ordered MoS1.5Se0.5 (space group P3m1), ε_[1-100] = -1.5%, uniaxial
functional: GGA-PBE
theoretical bandgap: 0.70 eV
expt.: MoS1.5Se0.5 (alloy, P63/mmc): optical gap = 1.79 eV (1 layer, photoluminescence)

KLaHf2O6 (space group Amm2)
functional: LDA+U
theoretical bandgap: 3.50 eV

ordered Ge0.625Si0.375 (space group Cm), (001) plane strained biaxially by +2%
functional: optB88-vdW
remark: doubtful: the gap is so narrow that the bands may be crossed or inverted
theoretical bandgap: 0.08 eV

SnO2 (space group P63mc), +4.5% biaxial strain in the (0001) plane, other dimensions held
functional: LDA (VWN)
theoretical bandgap: 0.77 eV
expt.: SnO2 (phase not stated): band gap = 3.5 eV (approximate value, undoped n-type)

NbW3S7Se (space group Pm), +2% uniaxial strain along [100], other dimensions held
functional: GGA-PBEsol
theoretical bandgap: 0.00 eV

Cd4Zn2SSe5 (space group P3m1), (0001) plane strained biaxially by -1%
functional: HSE06@PBE
theoretical bandgap: 1.47 eV

GeSi3 (space group P3m1), +1.2% biaxial strain in the (0001) plane
functional: PBE0
theoretical bandgap: 1.61 eV

M'-YTaO4 (space group P2/c)
functional: HSE06@PBE
theoretical bandgap: 5.94 eV
expt.: optical gap = 5.1 eV (at an unstated temperature, from absorption and luminescence, on a powder)

spinel CdAl2O4, ε_[001] = +1.6%, uniaxial
functional: GGA-PBEsol
theoretical bandgap: 2.71 eV

Pb2SnS4 (space group Ama2)
functional: rSCAN
theoretical bandgap: 2.01 eV

SnTiTe4 (space group P-3m1), external pressure of 1.5 GPa
functional: DFT-LDA
theoretical bandgap: 0.00 eV

Cs2SnI6 double perovskite, ε_[001] = -2%, uniaxial
functional: LDA (VWN)
theoretical bandgap: 0.00 eV